DFT results

## Ba2LaBiO6 in P2_1/c
DFT-r2SCAN results
volume per atom: 17.1 A^3/atom

## LaScPd2Ga2 in P-3m1
DFT-r2SCAN results
volume per atom: 20.1 A^3/atom

## TlPuO(AsO4) in C2/c
r2SCAN+U results
volume per atom: 16.8 A^3/atom

## VPd2Pt5 in Pbam
DFT-r2SCAN results
volume per atom: 14.9 A^3/atom

## Ca3SiO in Pm-3m
DFT-r2SCAN results
volume per atom: 20.7 A^3/atom
experiment: Ca3SiO (Pnma): volume = 20.98 Å³/atom (diffraction)

## NaBaAsF6 in P312
DFT-r2SCAN results
volume per atom: 17.3 A^3/atom

## Sr2PtSn6 in Amm2
DFT-r2SCAN results
volume per atom: 29.0 A^3/atom

## Mg9Sn5 in R-3
DFT-r2SCAN results
volume per atom: 24.0 A^3/atom

## Be2MnCl6 in C2/c
r2SCAN+U results
volume per atom: 23.3 A^3/atom

## RbCd2InBr6 in C2/c
r2SCAN+rVV10 results
volume per atom: 33.7 A^3/atom

## Mg2CoF6 in R3
r2SCAN+U results
volume per atom: 12.0 A^3/atom

## LiCeIn2Br6 in P21/c
r2SCAN+U results
volume per atom: 32.6 A^3/atom

## RbGd2Ag3Te5 in Cmcm
r2SCAN+rVV10 results
volume per atom: 30.4 A^3/atom
experiment: volume = 30.57 Å³/atom (293 K, diffraction)

## DyAuIn in P-62m
DFT-r2SCAN results
volume per atom: 22.6 A^3/atom
experiment: volume = 22.18 Å³/atom (diffraction)

## CaRhP in I4_1md
DFT-r2SCAN results
volume per atom: 19.0 A^3/atom

## Na3Er3TeS8 in R-3m
DFT-r2SCAN results
volume per atom: 23.6 A^3/atom